First-principles data

formula  symmetry  system  theory  remark  result  observed
vacancy-ordered double perovskite cesium zirconium chloride  -  -  r2SCAN+rVV10  -  density 3.45 g/cm³; cohesive energy 4.11 eV/atom  density 3.33 g/cm³ (cubic)
BaVO3F  Pnma, No. 62  -  DFT-r2SCAN  -  energy of formation -3.14 eV/atom  -
ThNiGeSi  Cmcm, No. 63  wavelength: 633, thickness: 10  DFT-PBEsol  -  least plasma energy over polarisations 2.83 eV; reflectance at 633 nm 55 %; plasmonic quality −ε1/ε2 at 633 nm 0.02; lightness L* 78; redness a* 0.00; yellowness b* 5  -
BaSrBiTaO6  Pc, No. 7  -  DFT-HSE06  -  energy of formation -2.57 eV/atom  -
Rb2HfSe3  C2/m, No. 12  -  r2SCAN+rVV10  -  volume 36.5 Å³/atom  -
Nb5Si3  I4/mcm  -  DFT-r2SCAN  -  root-mean-square Fermi velocity 4.73 10⁵ m/s  -
cesium metaarsenite  Cc, No. 9  -  r2SCAN+rVV10  -  density 4.46 g/cm³; energy above competing phases 56 meV/atom; cohesive energy 4.00 eV/atom  -
MgGe2As2S2  P-3m1, No. 164  -  r2SCAN+rVV10  -  energy above competing phases 16 meV/atom  -
K2IrH6  Fm-3m, No. 225  -  DFT-r2SCAN  -  volume 15.2 Å³/atom  -
double perovskite Ba2CdTeO6  -  -  r2SCAN, averaged at 300 K  -  mean hole mass 2.50 mₑ  -
K2NiF4-type barium orthostannate  -  -  DFT-HSE06  -  net moment 0.00 μB/atom  -
SbSCl  Pna21  -  an independent-particle absorption spectrum (r2SCAN+D4, shifted to HSE06's gap)  by direct transitions alone, 0.38 eV above the indirect gap  photon energy at which absorption reaches 1 per μm 2.77 eV  -
Li4TiAl2  I4/mmm, No. 139  -  PBEsol with the coupling to phonons  -  Sommerfeld coefficient γ 11.21 mJ/(mol K²)  -
Tl2HgGeSe4  I-42m, No. 121  start: r²SCAN  GW (G0W0 from r2SCAN)  -  theoretical band gap 1.54 eV  band gap 1.28 eV (tetragonal I-42m, 300 K, optical absorption)
Ba7PbCl16  Pmmm  -  r2SCAN+rVV10  -  highest vibration at Γ, without the longitudinal shift 208 cm⁻¹; strongest Raman line between 120 and 400 cm⁻¹ 173 cm⁻¹; scattering efficiency of the strongest Raman line between 120 and 400 cm⁻¹ 66.6 10⁻⁹ per cm and steradian; scattering efficiency of all the Raman lines between 120 and 400 cm⁻¹, longitudinal ones aside 207.4 10⁻⁹ per cm and steradian; share of the strongest Raman line between 120 and 400 cm⁻¹ in the spectrum's area 30 %  -
SbAsO3  Pca21  -  r2SCAN+rVV10  -  energy of formation -1.35 eV/atom  -
fluorite-type mercuric fluoride  -  -  the Bethe-Salpeter equation (on r2SCAN's bands)  -  binding energy of the lowest singlet exciton by the Bethe-Salpeter equation 0.390 eV; height of the lowest singlet exciton above the lowest triplet 59.2 meV  -
Ni3In2Pb  P6/mmm  -  r2SCAN+rVV10  -  net moment 0.00 μB/atom  -
Ru2Ir7C  P3m1, No. 156  -  DFT-r2SCAN  -  net moment 0.00 μB/atom  -
ZrAuAl  Pnma  -  DFT-r2SCAN  -  spin polarisation of the current, negative for the minority spin 12 %; lowest plasma frequency of any direction 2.78 eV; highest plasma frequency of any direction 3.58 eV; resistivity times mean free path 20.8 10⁻¹⁶ Ω m²; resistivity times mean free path, along the best axis 16.5 10⁻¹⁶ Ω m²; resistivity times mean free path, along the worst axis 25.2 10⁻¹⁶ Ω m²  -
lanthanum sulfide bromide  P-62m, No. 189  -  DFT-r2SCAN  -  energy of formation -2.34 eV/atom  -
PtTiO4  Cmmm, No. 65  -  DFT-HSE06  -  theoretical least direct gap 1.34 eV  -
Rb2Se2S  Cmc21, No. 36  -  r2SCAN+rVV10  -  net moment 0.00 μB/atom  -
Ga(NH2)F2  Imm2, No. 44  -  r2SCAN+rVV10  -  volume 9.7 Å³/atom  -